Simulation summary

rev-vdW-DF2 run on O6 Sb1 Sn2 V1 (Amm2, #38) finished: atomic volume = 16.0 Å³ per atom
DFT-LDA run on Ge7 Sn5 (P3, #143) finished: atomic volume = 26.3 Å³ per atom
DFT (PBEsol) run on GeSi3 (P2/m) finished: atomic volume = 20.6 Å³ per atom
DFT (PBE) run on Al1 Ga2 Sb3 (Imm2, #44) finished: atomic volume = 30.1 Å³ per atom
DFT-LDA run on K4CdP2 (R-3m) finished: atomic volume = 33.2 Å³ per atom
PET-OMat-S (machine-learned potential) run on Li8 O6 Sn1 (R-3, #148) finished: atomic volume = 9.0 Å³ per atom [lab value: volume = 8.77 Å³/atom (diffraction)]
PET-OMAD-S (machine-learned potential) run on Sr2InNbO6 (Fm-3m) finished: atomic volume = 13.6 Å³ per atom [lab value: Sr2InNbO6 (P21/c): volume = 13.35 Å³/atom (diffraction)]
DFT (PBEsol) run on Al1 B3 N4 (Pm, #6) finished: atomic volume = 7.5 Å³ per atom
vdW-DF run on 4H-SiC (P63mc, #186) finished: atomic volume = 10.8 Å³ per atom [lab value: SiC (R3m): volume = 10.33 Å³/atom (diffraction)]
DFT (r2SCAN) run on Cd2 Hg3 Mg1 Te6 (P3m1, #156) finished: atomic volume = 35.1 Å³ per atom
DFT (PBEsol) run on SnSiGe2 (Pm), -2% uniaxial strain along [001] finished: atomic volume = 24.4 Å³ per atom
GFN1-xTB (tight binding) run on Al3 Ga1 In2 P6 (P-4m2, #115), biaxial ε_∥ = -1%, (110) plane finished: atomic volume = 22.8 Å³ per atom